1. TaNbN2 (P-6, no. 174): MACE-MPA-0 (machine-learned potential) (remark: without LO-TO splitting) highest zone-center phonon 550 cm-1
2. fluorite-type SiO2 (Fm-3m): PBE+D3 energy relative to the Ima2 structure 968.4 meV/atom
3. Ca2HgB2O6 (R-3m, no. 166): MACE-MPA-0 (machine-learned potential) elastic constant C11 138.4 GPa, elastic constant C12 104.8 GPa, elastic constant C13 45.69 GPa, elastic constant C33 162.1 GPa, elastic constant C44 3.20 GPa
4. Fe2AlB2 (Cmmm), -0.8% biaxial strain in the (001) plane: MACE-MPA-0 (machine-learned potential) volume 8.6 Å³/atom [experimental value: unstrained Fe2AlB2 (Cmmm): volume = 9.28 Å³/atom (diffraction)]
5. CoAuCu2Sn4 (P3m1, no. 156), [11-20] axis strained uniaxially by -1%: PBE volume 19.6 Å³/atom
6. Hg2Cd2S3Se (P3m1, no. 156): PBEsol bulk modulus 58 GPa
7. AuSbV2O7 (C2, no. 5): HSE06 computed band gap 2.81 eV
8. Cd2TeSe (P-4m2, no. 115), (001) in-plane biaxial strain of -3%: CHGNet 0.3.0 (machine-learned potential) energy relative to the unstrained cell 2.620 meV/atom, mean in-plane stress, positive in tension -0.429 GPa